DFT results

Crystal, Space group, Case, Theory, Remark, Result, expt.
orthorhombic W3CrB4, "Imm2, no. 44", +1.5% [100] uniaxial strain, r²SCAN, -, density of states within about 0.2 eV of the Fermi energy 0.408 states/eV per atom; strain energy 3.105 meV/atom; uniaxial stress σ (positive in tension) 6.599 GPa, -
monoclinic Bi2PS2, "C2/m, no. 12", -, LAK, -, hole effective mass (harmonic mean over directions) 0.333 m_0, -
beta-SbO2, "C2/c, no. 15", -, PBEsol+D3, -, computed energy band gap 2.10 eV, "SbO2 (Pna21): band gap 3.26 eV (powder, UV-vis absorption at room temperature)"
monoclinic As2S5, "C2/m, no. 12", -, rev-vdW-DF2, -, conduction-band effective mass 0.32 m_0, -
Pd3Si4, C2/m, +2% biaxial strain in the (100) plane, r²SCAN, -, strain energy 9.200 meV/atom; average in-plane stress (tensile positive) 4.565 GPa, -
Sr2ZrTaO6, Fm-3m, -0.5% uniaxial strain along [110], PET-OMat-S (machine-learned potential), -, atomic volume 14.0 A^3/atom, -
HfFeAl5, P4/mmm, at 5 GPa, r²SCAN, -, a-axis lattice constant 4.028 Å; cell length c 6.576 Å; density 5.747 g/cm3; average nearest-neighbour interatomic distance 2.514 Å; shortest center-to-vertex distance in the Fe coordination polyhedron 2.380 Å; d_max from Fe to its first coordination shell 2.380 Å, -
orthorhombic ordered Hf0.5Zr0.5TiAs, "Cmmm, no. 65", -, MACE-MPA-0 (machine-learned potential), -, arithmetic mean of the Voigt and Reuss shear moduli 79.50 GPa; Hill-averaged Young's modulus 204.9 GPa; highest zone-center phonon frequency of the computed cell 298.4 cm^-1; relative energy E_rel (reference: I4mm ordering) -2.096 meV/atom; polycrystalline Poisson's ratio ν (Hill average) 0.289; longitudinal sound velocity vl (polycrystalline) 5.701 km s⁻¹, -
monoclinic Nb2O5, "C2/m, no. 12", under +1.12% shear between [100] and [010], PET-OMAD-S (machine-learned potential), -, strain energy 0.227 meV/atom; shear stress 0.357 GPa, -
YLuAl2O6, P-3m1, -, r²SCAN, -, conduction-band effective mass 0.40 m_0, -
tetragonal LiNbO3, "P4mm, no. 99", -, PET-OMAD-S (machine-learned potential), -, atomic volume 12.5 A^3/atom, LiNbO3 (R3c): volume 10.55 Å³/atom (diffraction)
trigonal RhTeBr, "P3m1, no. 156", -, vdW-DF2, -, atomic volume 28.3 A^3/atom, -
orthorhombic Pd5Ni4, "Immm, no. 71", -2% [100] uniaxial strain, PBEsol, -, density of states within about 0.2 eV of the Fermi energy 1.601 states/eV per atom; spin polarization around the Fermi energy -74.72 %; largest on-site spin moment 0.794 μB; strain energy 3.669 meV/atom; uniaxial stress σ (positive in tension) -4.708 GPa, -
hexagonal W3InO9, "P6mm, no. 183", -, HSE06, doubtful: it includes the strain energy of another functional's geometry, ΔEf -1.97 eV/atom, -
tetragonal Ta5WMn4, "P4/mmm, no. 123", under 3 GPa, PBEsol, -, density of states within about 0.2 eV of the Fermi energy 0.509 states/eV per atom, -
tetragonal CaCu6Si2, "P4/mmm, no. 123", -, r²SCAN, -, density of states within about 0.2 eV of the Fermi energy 0.269 states/eV per atom, -
orthorhombic CdZrO3, "Pnma, no. 62", under 20 GPa, HSE06, -, computed energy band gap 4.71 eV, -
tetragonal Cs2SnCl4I2, "I4/mmm, no. 139", -, r²SCAN, -, ΔEf -1.58 eV/atom, -
CuS, P63/mmc, -, rSCAN, -, density of states within about 0.2 eV of the Fermi energy 0.729 states/eV per atom; average electron speed at the Fermi level 4.476 10⁵ m/s, -
trigonal NbSn3Se8, "P3m1, no. 156", -, r2SCAN+rVV10, -, atomic volume 25.5 A^3/atom, -
RuCuAl, Imma, "+1% uniaxial strain along [001], other dimensions held", PET-OMat-S (machine-learned potential), -, strain energy 1.090 meV/atom; uniaxial stress σ (positive in tension) 2.606 GPa, -
HgN3, P21/c, at 2 GPa, HSE06+D3, -, a-axis lattice constant 3.523 Å; cell length c 6.177 Å; density 6.379 g/cm3; average nearest-neighbour interatomic distance 1.416 Å; ΔV/V -8.516 %, "HgN3 (P21/c): a = 3.579 Å (diffraction, on the paper's own axes)"
tetragonal TiTaNiGe5, "P4/mmm, no. 123", -, WC, doubtful: it includes the strain energy of another functional's geometry, ΔEf -0.06 eV/atom, -
orthorhombic ordered AlP0.25As0.75, "Amm2, no. 38", -, GFN1-xTB (tight binding), -, arithmetic mean of the Voigt and Reuss shear moduli 30.39 GPa; Hill-averaged Young's modulus 79.41 GPa; polycrystalline Poisson's ratio ν (Hill average) 0.307; empirical Vickers hardness estimate 4.588 GPa; longitudinal sound velocity vl (polycrystalline) 5.576 km s⁻¹; transverse wave speed cT in a polycrystalline solid 2.944 km s⁻¹, -